Calculated properties

With DFT (r2SCAN), we obtain for Ba3CaSn2RuO10 (P-1) (remark: the magnetic order is undecided) a largest local moment of 1.19 μB, a μ_0M of 0.10 T and a Fermi-level spin polarization magnitude of 87 %.
With r²SCAN+U, we obtain for Ca3V17O20 (calcium vanadium oxide) (No. 166) a largest local moment of 2.23 μB, a μ_0M of 0.00 T and a magnetic energy difference ΔE = E_other − E_FM (lowest-energy other order) of -270 meV per magnetic atom.
With DFT (r2SCAN), we obtain for ScFe4Si2 (scandium iron silicide) (No. 58) a largest local moment of 2.43 μB, a μ_0M of 0.00 T, a Fermi-level spin polarization magnitude of 0.00 % and a magnetic energy difference ΔE = E_other − E_FM (lowest-energy other order) of -6.5 meV per magnetic atom.
With DFT (r2SCAN), we obtain for intermetallic Zr2Co3Al (No. 194) a largest local moment of 1.18 μB, a μ_0M of 0.14 T, a Fermi-level spin polarization magnitude of 9 % and a magnetic energy difference ΔE = E_other − E_FM (lowest-energy other order) of -13 meV per magnetic atom.
Measurements on Mn2CrSbO6 (P21/c) find an ordered moment of 4.8 μB (for Mn, 2 K, neutron powder diffraction). Calculations on Mn2CrSbO6 (R32) with r²SCAN+U yield a largest local moment of 4.07 μB, a μ_0M of 0.00 T and a magnetic energy difference ΔE = E_other − E_FM (lowest-energy other order) of -43 meV per magnetic atom.
Calculations on ThFe2Ga2C (P4/mmm) with DFT (r2SCAN) (remark: the magnetic order is undecided) yield a largest local moment of 2.13 μB, a μ_0M of 0.54 T, a Fermi-level spin polarization magnitude of 13 % and a magnetic energy difference ΔE = E_other − E_FM (lowest-energy other order) of 2 meV per magnetic atom.
With DFT (r2SCAN), we obtain for intermetallic MnPtCd (No. 44) a largest local moment of 4.08 μB, a μ_0M of 1.01 T, a Fermi-level spin polarization magnitude of 8 % and a magnetic energy difference ΔE = E_other − E_FM (lowest-energy other order) of 18 meV per magnetic atom.
Calculations on Zr7Sn15TaMoO48 (No. 1) with DFT (r2SCAN) (remark: the magnetic order is undecided) yield a largest local moment of 1.75 μB, a μ_0M of 0.04 T and a magnetic energy difference ΔE = E_other − E_FM (lowest-energy other order) of 0.0 meV per magnetic atom.
Calculations on intermetallic Ba5Sn3 (No. 193) with r²SCAN+rVV10 (remark: the magnetic order is undecided) yield a largest local moment of 0.09 μB, a μ_0M of 0.02 T, a Fermi-level spin polarization magnitude of 10 % and a magnetic energy difference ΔE = E_other − E_FM (lowest-energy other order) of 0.4 meV per magnetic atom.
With r²SCAN+D4, we obtain for lanthanum diiodide (LaI2) (No. 164) (remark: the magnetic order is undecided) a largest local moment of 0.05 μB, a μ_0M of 0.01 T, a Fermi-level spin polarization magnitude of 8 % and a magnetic energy difference ΔE = E_other − E_FM (lowest-energy other order) of 0.4 meV per magnetic atom.
Calculations on Gd8RhTa7O30(O2) (No. 5) with DFT (r2SCAN) (remark: the magnetic order is undecided) yield a largest local moment of 6.87 μB, a μ_0M of 0.00 T and a magnetic energy difference ΔE = E_other − E_FM (lowest-energy other order) of -1 meV per magnetic atom.
With r²SCAN+U, we obtain for PbCu6MnW8O32 (C2) (remark: the magnetic order is undecided) a largest local moment of 4.15 μB, a μ_0M of 0.00 T and a magnetic energy difference ΔE = E_other − E_FM (lowest-energy other order) of -4.7 meV per magnetic atom.
Calculations on Ni3Mo4O15 (P-1) with r²SCAN+U+rVV10 yield a largest local moment of 1.68 μB, a μ_0M of 0.00 T and a magnetic energy difference ΔE = E_other − E_FM (lowest-energy other order) of -7 meV per magnetic atom.
Calculations on Hf15Ti7WMoO48 (No. 35) with r²SCANh (remark: the magnetic order is undecided) yield a largest local moment of 1.60 μB and a μ_0M of 0.03 T.
Calculations on CaGd3Y4N8 (calcium gadolinium yttrium nitride) (No. 139) with DFT (r2SCAN) yield a largest local moment of 6.89 μB, a μ_0M of 0.97 T, a Fermi-level spin polarization magnitude of 91 % and a magnetic energy difference ΔE = E_other − E_FM (lowest-energy other order) of 13 meV per magnetic atom.
With DFT (r2SCAN), we obtain for MgCo2Zn (I4/mmm) (remark: the magnetic order is undecided) a largest local moment of 1.48 μB, a μ_0M of 0.60 T and a Fermi-level spin polarization magnitude of 13 %.